Crystal	Space group	System	Functional	Remark	Net moment [μB per atom]	measured
L12 Fe3Pd	Pm-3m	spins ferromagnetic	PBE	-	2.1	-
calcite-type vanadium borate	R-3c	alternating spin-up and spin-down (0001) planes	optB86b-vdW	-	0.0	VBO3 (R-3c): net moment = 0.362 μB/atom (from static magnetisation)
FeNiPt	P3m1	ε<sub>biax</sub> = -1% in the (0001) plane	PBE	-	1.2	-
AlCo<sub>2</sub>Cu	P4/mmm	-	LDA	-	0.3	-
CoPt	Pm-3m	-	PBEsol	-	1.2	CoPt (P4/mmm): saturation moment per atom = 1.2 μB (magnetization)
Co<sub>6</sub>NiPt	P-6m2	under uniaxial strain of +1.6% in the [0001] direction	LDA	-	1.4	-
Mn4Sn2O9F2	C2/m	-	PBE+U	-	0.7	-
half-Heusler ErNiSb	F-43m	ε<sub>biax</sub> = -1.5% in the (001) plane	PBEsol	-	0.9	-
AuMn	Pm-3m	under uniaxial strain of +0.5% in the [001] direction	LDA	-	0.0	-
LiFeF4	I41/amd	at 5 GPa	PBE	not the ground state	0.8	-
Ni-Re-Sn compound Ni₂ReSn	Fm-3m	on the lattice of Ni2MnSn	WC	-	0.3	-
AgNi	R-3m	-	vdW-DF2	-	0.2	-